Calculated properties

Nb₃TiLa (space group P4/nmm), NSP calculation
functional: GGA-PBE
density: 7.30 g/cm^3
cohesive energy E_c: 6.01 eV atom⁻¹
density of states at the Fermi level: 1.67 per eV per atom

Ga₄SrO₇ (space group C2/c)
functional: r²SCAN
mean atomic volume: 14.2 Å³/atom
experiment: volume 14.11 Å³/atom (diffraction)

indium monochloride (space group Cmcm)
functional: r2SCAN+rVV10
mean atomic volume: 28.9 Å³/atom
experiment: InCl (P213): volume 29.56 Å³/atom (diffraction)

TiBeNd₂O₆ (space group R3̄), (101̄1) slab
functional: r²SCAN
surface energy per unit area: 1.03 J/m2

SnZnNi₂Sc₄ (space group I4/mcm)
functional: r²SCAN
mean atomic volume: 19.6 Å³/atom

ordered TmNi₂In₀.₅Al₀.₅ (space group Pmm2), (001) slab
functional: learned potential, on a structure that it relaxed and DFT didn't
E_ads(H) from an ML potential on its own relaxed geometry without DFT relaxation: -0.54 eV
E_ads(N) from an ML potential on its own relaxed geometry without DFT relaxation: -1.25 eV
E_ads(H) − E_ads(N) from an MLIP (MLIP-relaxed structure, no DFT relaxation): 0.70 eV

GaSrSiH (space group P3m1)
functional: r²SCAN
mean atomic volume: 18.7 Å³/atom
experiment: volume 19.00 Å³/atom (diffraction)

rhombohedral tetraaluminium tricarbide (space group R3̄m), start: r²SCAN
functional: GW (G₀W₀@r2SCAN)
calculated band-gap energy: 2.40 eV
experiment: band gap 2.3 eV (single crystal, optical absorption)

Ruddlesden–Popper PbCs₂Br₄
functional: r²SCAN
mean atomic volume: 45.4 Å³/atom

cadmium selenate (space group Cmcm)
functional: r2SCAN+U, scaled to measurement
Mn²⁺ luminescence energy from r2SCAN+U: 2.45 eV

rhombohedral CsGeCl3 (space group R3m)
functional: an optimally tuned hybrid (PBE-based, with a spin-orbit correction)
min. direct gap minus E_g (optimally tuned hybrid DFT): 0.00 eV

perovskite lanthanum tungsten nitride
functional: r²SCAN
formation energy from the elements: -1.22 eV atom⁻¹

magnesium-doped InSe with a dopant concentration of 10^16.65 cm⁻³, grown at 600 °C and anion share 0.8
functional: VASP (PBEsol with hybrid band edges)
log₁₀ of the valence-band hole concentration in cm⁻³: 1.138

BiSrO₂Cl (space group Cmcm)
functional: r2SCAN+rVV10
total magnetic moment per atom: 0.00 μB/atom

WTl₂Se₄ (space group C222)
functional: HSE
calculated minimum direct band gap: 1.74 eV

Ba2NiF6 (space group I4/mmm)
functional: r2SCAN+U
mean atomic volume: 14.9 Å³/atom